{"compound": "MgZn3Se2Te2", "space_group": "Cm, No. 8", "method": "DFT-LDA", "mean atomic volume [Å^3/atom]": 26}
{"compound": "Sr2GaSn", "space_group": "Amm2, No. 38", "method": "DFT (PBEsol)", "remark": "doubtful", "electrical resistivity at 300 K [uOhm cm]": 71}
{"compound": "CsScCdCl6", "space_group": "P312, No. 149", "method": "PET-MAD-S 1.6 (machine-learned potential)", "C44 [GPa]": 8.19, "νH": 0.315, "longitudinal sound speed in the polycrystalline material [km/s]": 3.161, "vt (polycrystal) [km/s]": 1.642, "θD from the mean sound velocity [K]": 170.1}
{"compound": "YInOSe2", "space_group": "P4/nmm, No. 129", "method": "DFT (PBEsol)", "shear modulus (VRH average) [GPa]": 33.20, "isotropic Young's modulus in the Voigt–Reuss–Hill (VRH) scheme [GPa]": 87.09, "C11 [GPa]": 136.2, "C12 [GPa]": 53.55, "C13 [GPa]": 50.83}
{"compound": "Zr4SnC2Sb", "space_group": "P-6m2", "method": "HSE06 hybrid DFT", "mean atomic volume [Å^3/atom]": 18}
{"compound": "InGaN2", "space_group": "Cm", "method": "r2SCAN+D4", "ΔHf [eV/atom]": -0.4}
{"compound": "K2Mg3PbP4", "space_group": "C222", "method": "r2SCAN meta-GGA", "mean atomic volume [Å^3/atom]": 26}
{"compound": "wurtzite CdSe", "space_group": "P6_3mc, No. 186", "system": "(10-10) biaxial strain, ε = +2%", "method": "PET-OMat-S (machine-learned potential)", "mean atomic volume [Å^3/atom]": 30, "lab value": "unstrained CdSe (P63mc): volume = 28.05 Å³/atom (diffraction)"}
{"compound": "RaIn2H6", "space_group": "R3m, No. 160", "method": "N12", "remark": "doubtful: it includes the strain energy of another functional's geometry", "ΔHf [eV/atom]": 0.2}
{"compound": "HfTaMoRu", "space_group": "P4mm, No. 99", "method": "DFT (PBEsol)", "lowest ω_opt(Γ) (< 0 if imaginary) [cm^-1]": 89.25, "phonon contribution to the basal-plane electrical resistivity at room temperature [uOhm cm]": 13.44, "300 K lattice-scattering resistivity along c [uOhm cm]": 18.09, "total EPC strength λ": 0.498, "electron MFP at room temperature [nm]": 7.635}
{"compound": "TeO3", "space_group": "R-3c, No. 167", "system": "under an applied pressure of 8 GPa", "method": "HSE06 hybrid DFT", "theoretical minimum direct energy gap [eV]": 3.369}
{"compound": "TiOs2Pb", "space_group": "Fm-3m, No. 225", "method": "HSE06 hybrid DFT", "remark": "doubtful", "theoretical minimum direct energy gap [eV]": 0.566}
{"compound": "CsK3Au2BiSb", "space_group": "Pm, No. 6", "method": "SevenNet-l3i5 (machine-learned potential)", "remark": "doubtful: it relaxed to a cell whose proportions differ from the given one's by over 8%", "bulk elastic modulus [GPa]": 13}
{"compound": "ScLiZnAl", "space_group": "F-43m, No. 216", "method": "DFT (PBEsol)", "lowest ω_opt(Γ) (< 0 if imaginary) [cm^-1]": 198.3}
{"compound": "BaC2", "space_group": "C2/c, No. 15", "system": "in the unit cell of SrC2", "method": "sX-LDA", "theoretical minimum direct energy gap [eV]": 2.247}
{"compound": "InGa3P4", "space_group": "P3m1, No. 156", "method": "r2SCAN0", "theoretical minimum direct energy gap [eV]": 2.602}
{"compound": "CuAlSnS4", "space_group": "I-4, No. 82", "method": "HSE06 hybrid DFT", "density ρ [g/cm³]": 3.603, "average nearest-neighbor distance ⟨dNN⟩ [Å]": 2.294, "cell parameter a [Å]": 5.476, "cell parameter along the c axis [Å]": 10.37, "average nearest-neighbor distance at the 4-coordinate Cu site [Å]": 2.346, "lab value": "CuAlSnS4 (α, cubic): density = 4.171 g/cm³ (calculated from X-ray cell)"}
{"compound": "SrRuSi3", "space_group": "I4mm", "method": "DFT (PBEsol)", "average DOS within approximately ±0.2 eV of the Fermi level [states/eV per atom]": 0.450, "shear modulus (VRH average) [GPa]": 40.69, "isotropic Young's modulus in the Voigt–Reuss–Hill (VRH) scheme [GPa]": 108.4, "C11 [GPa]": 128.3, "C12 [GPa]": 91.63, "C13 [GPa]": 89.35}
{"compound": "TiRhCu2", "space_group": "P4/mmm, No. 123", "method": "DFT (PBEsol)", "theoretical E_gap [eV]": 0.0}
{"compound": "InAl3P2As2", "space_group": "P-4m2", "system": "+2% uniaxial strain along [110], other dimensions held", "method": "DFT-LDA", "theoretical E_gap [eV]": 1.2}
{"compound": "ZrZnAg", "space_group": "P4/nmm, No. 129", "method": "HSE06 hybrid DFT", "average DOS within approximately ±0.2 eV of the Fermi level [states/eV per atom]": 0.436, "shear modulus (VRH average) [GPa]": 38.96, "isotropic Young's modulus in the Voigt–Reuss–Hill (VRH) scheme [GPa]": 103.0, "C11 [GPa]": 138.9, "C12 [GPa]": 58.00, "C13 [GPa]": 88.77}
{"compound": "V5Mo2", "space_group": "I4/mmm, No. 139", "method": "HSE06 hybrid DFT", "lowest ω_opt(Γ) (< 0 if imaginary) [cm^-1]": -35.07}
{"compound": "Mg3La2Ag", "space_group": "Pmm2, No. 25", "method": "PET-OMAD-S (machine-learned potential)", "mean atomic volume [Å^3/atom]": 26}
{"compound": "Na2SiSeO6", "space_group": "R3, No. 146", "system": "in the unit cell of Na2SiTeO6", "method": "DFT (PBEsol)", "static εr": 10}